Computed values

## BiSb₃SeTe₅ [R3m]
MACE-MPA-0+D3(BJ) (machine-learned potential) results
bulk modulus B: 36 GPa

## AuAg₂PdIn [R3m], under biaxial strain of -3.6% in the (0001) plane, other dimensions fixed
DFT (LDA) results
DOS near EF (about ±0.2 eV): 0.294 states/eV per atom

## PdSn₄ [Ccce], uniaxial strain ε = -0.5% along [001]
DFT-r2SCAN results
cell volume per atom: 24.1 Å^3/atom
measured: unstrained PdSn4 (Ccce): volume 23.55 Å³/atom (diffraction)

## YLuO₃ [P3m1], under biaxial strain of -2% in the (0001) plane
DFT-r2SCAN results
cell volume per atom: 12.9 Å^3/atom